Calculated properties

Ruddlesden-Popper Sr2ZrO4 (I4/mmm), -2.4% uniaxial strain along [001], other dimensions held / rigid-ion Morse (force field) / energy relative to the unstrained cell: 6.416 meV/atom / uniaxial stress, positive in tension: -5.603 GPa
HfSiO4 (No. 51) / MACE-MPA-0 (machine-learned potential) / volume: 23 Å³/atom; vs measured: HfSiO4 (I41/amd): volume 10.73 Å³/atom (diffraction)
monoclinic BaBiO3 (No. 12), uniaxially strained by -0.5% along [010] / DFT (r2SCAN) / energy relative to the unstrained cell: 0.193 meV/atom / uniaxial stress, positive in tension: -0.737 GPa
Mg6SnZnSe8 (C2/m) / DFT (PBE) / lattice constant a: 13.66 Å / lattice constant b: 7.877 Å / lattice constant c: 6.829 Å / density: 4.612 g/cm³ / mean distance to the nearest neighbour: 2.746 Å / β of the conventional cell: 109.5 °
BaMgFeH6 (No. 216) / DFT (PBEsol) (remark: without LO-TO splitting) / highest zone-center phonon frequency: 1695 cm-1
SnGeSi6 (No. 160) / GFN1-xTB (tight binding) / elastic constant C44: 35.35 GPa / Poisson's ratio (Hill average): 0.305 / Vickers hardness (empirical estimate): 5.571 GPa / longitudinal speed of sound in a polycrystal: 6.394 km/s / transverse speed of sound in a polycrystal: 3.387 km/s / elastic Debye temperature: 395.0 K
Zn2STe (No. 160) / hybrid DFT (HSE06) / computed smallest direct gap: 1.245 eV
WMoS3Se, 2D sheet, uniaxially strained in-plane by +0.8%, normal to a shortest lattice vector / DFT (r2SCAN) / mean electron effective mass: 0.38 m_e
In2PSb (No. 166), biaxial ε_∥ = +2%, (0001) plane / DFT (PBEsol) / volume: 24 Å³/atom
PdTeSe (No. 14), uniaxially strained by -0.8% along [001] / SevenNet-0 (machine-learned potential) (remark: doubtful: this method may have relaxed the cell to another structure than the given one) / volume: 23 Å³/atom
KGaSe2 (No. 122) / DFT (PBE) / mean electron effective mass: 0.30 m_e
CuZr (No. 8), biaxial ε_∥ = -1.5%, (010) plane / DFT (PBE) / density of states within about 0.2 eV of the Fermi level: 1.037 states/eV per atom / energy relative to the unstrained cell: 4.262 meV/atom / mean in-plane stress, positive in tension: -2.683 GPa
Ga2Al2SbAs3 (No. 8), biaxial ε_∥ = +0.75%, (010) plane / HSE06@PBE / computed smallest direct gap: 1.060 eV
In2AlN3 (P3m1) / PET-MAD-S 1.6+D3(BJ) (machine-learned potential) / volume: 14 Å³/atom
Mo2Se3Te (No. 156), biaxial ε_∥ = -1%, (0001) plane / PBE+D3(BJ) / strain normal to the (0001) plane: 0.423 %
AgBiCrMoO8 (No. 82), biaxial ε_∥ = -1%, (110) plane / DFT (PBE) / energy relative to the unstrained cell: 0.790 meV/atom / mean in-plane stress, positive in tension: -1.016 GPa
BiSbTe3 (No. 8) / r2SCAN+rVV10 (remark: doubtful: it includes the strain energy of another functional's geometry) / energy relative to the P2/m order: 1.586 meV/atom
YLuO3 (No. 156) / DFT (PBE) / volume: 13 Å³/atom
GaBP2 (No. 187) / rev-vdW-DF2 / elastic constant C13: 2.76 GPa / elastic constant C33: 19.77 GPa / elastic constant C44: 4.46 GPa / Poisson's ratio (Hill average): 0.299
shandite-type Co3Sn2S2 / DFT (PBEsol) / density of states within about 0.2 eV of the Fermi level: 0.482 states/eV per atom / spin polarisation near the Fermi level: 40.31 % / largest spin moment on one atom: 0.325 μB; vs measured: ordered moment 0.3 μB (rhombohedral shandite, for Co, earlier transport measurements as cited)
MgHgSeTe (No. 156) / DFT (PBE) / formation energy: -0.6 eV/atom
Ba3CaMn4O12 (R32) / PBE+U / largest spin moment on one atom: 3.480 μB
Si2GeSn (No. 8), uniaxially strained by +1% along [100] / DFT (r2SCAN) / density of states within about 0.4 eV of the Fermi level: 0.104 states/eV per atom
Ir6GeAs (No. 166) / PET-OMat-S (machine-learned potential) (remark: without LO-TO splitting) / highest zone-center phonon frequency: 288 cm-1